First-principles data

UBi₂ (uranium dibismuthide) in P4/nmm, (0 0 1) surface plane, 8.8 Å film
functional: PBEsol
remark: not the ground state
work function φ: 4.29 eV

Cu2SiS3 in Cmc21
functional: TPSSh
calculated width of the largest electronic gap close to EF: 2.174 eV
calculated E_gap (HOMO-LUMO): 2.174 eV
lab value: Cu2SiS3 (Cc): band gap = 2.56 eV (powder)

FrNaH2 in P4/nmm, (100) surface, 9.0 Å film
functional: HSE06
surface formation energy: 0.20 J/m^2

dilithium tungstate-IV
functional: SevenNet-0+D3(BJ) (machine-learned potential)
atomic volume: 10.6 Å3/atom
lab value: volume = 10.36 Å³/atom (diffraction)

AgCaSr (1 1 0) surface in C2/m, 12.1 Å film
functional: HSE06
DOS within ~0.2 eV of EF: 0.649 states/eV per atom

Nb₂Te₃ (0 1 0) surface in P2₁/m, 5.4 Å film
functional: optPBE-vdW
E_vac − E_CBM: 4.70 eV

Ca₅MnSe₆ in C2/m, neutral Ca monovacancy (site 1 of 3), 36-atom cell
functional: LDA
calculated width of the largest electronic gap close to EF: 0.899 eV
calculated E_gap (HOMO-LUMO): 0.000 eV

AgCu₄Ni₈Sn₃ in Pmmm, Co substitutional on Ni (next to 2 Ag, 4 Cu, 4 Ni and 2 Sn), 1 in 16
functional: PBEsol
energy of substitution: 0.54 eV